First-principles data

Cu2CdZrSe4 [#121]; SevenNet-l3i5 (machine-learned potential); bulk modulus B: 54 GPa
GeSi3C3Sn [Pm]; PET-OMat-S (machine-learned potential); bulk modulus B: 132 GPa
Sn2GeSiO8 [#35]; DFT (PBEsol); bulk modulus B: 218 GPa
wurtzite MgSe [P63mc]; DFT (PBE); bulk modulus B: 45 GPa [expt.: MgSe (Fm-3m): bulk modulus = 62.8 GPa (powder, energy-dispersive X-ray diffraction under pressure)]
Hf4TiO10 [#12]; MACE-MPA-0 (machine-learned potential); bulk modulus B: 247 GPa
MgZn4O5 [#160]; MACE-MPA-0 (machine-learned potential); bulk modulus B: 127 GPa
ZrSi3O8 [#65]; r2SCAN+rVV10; bulk modulus B: 279 GPa
AlGa2P3 [#44], at a pressure of 8 GPa; DFT (r2SCAN); bulk modulus B: 122 GPa